Calculated properties

crystal & symmetry & case & measured & functional & remark & result \\
\hline
ScTaPb2Ge2 & C2 & +4.5% biaxial strain in the (100) plane & - & CHGNet 0.3.0 (machine-learned potential) & - & volume 22.7 Å³/atom \\
κ-Co3AlC & Pm-3m & - & - & SevenNet-l3i5 (machine-learned potential) & - & lowest optical phonon at the zone centre (negative if imaginary) 108.2 cm⁻¹ \\
L12 Fe$_{3}$Ge & - & - & ordered moment = 2.2 μB (for Fe, by magnetisation measurements) & r²SCAN & - & density of states within about 0.2 eV of the Fermi level 0.455 states/eV per atom; mean Fermi velocity 4.882 10⁵ m/s; spin polarisation near the Fermi level 4.88 %; largest spin moment on one atom 2.620 μB \\
Ba2MnCdO4 & P4/mmm & +2.4% biaxial strain in the (001) plane, other dimensions held & - & MACE-MPA-0 (machine-learned potential) & - & energy relative to the unstrained cell 8.492 meV/atom; mean in-plane stress, positive in tension 2.825 GPa \\
ZrTi2PtSi4 & Pm & -1.5% biaxial strain in the (001) plane & - & rSCAN & - & computed band gap 0.00 eV \\
orthorhombic Li$_{2}$ScTa & Pmm2 & - & - & r²SCAN & - & density of states within about 0.2 eV of the Fermi level 0.719 states/eV per atom; mean Fermi velocity 3.393 10⁵ m/s \\
AuCu3-type In$_{3}$Y & Pm$\bar{3}$m & - & - & PBEsol+SOC & doubtful & mean Fermi velocity 7.164 10⁵ m/s \\
NbP & I41md & +1% biaxial strain in the (001) plane, other dimensions held & unstrained NbP (I41md): highest zone-centre phonon = 391 cm⁻¹ (single crystal, Raman at room temperature) & PET-OMat-S (machine-learned potential) & without LO-TO splitting & top optical phonon 357 cm-1 \\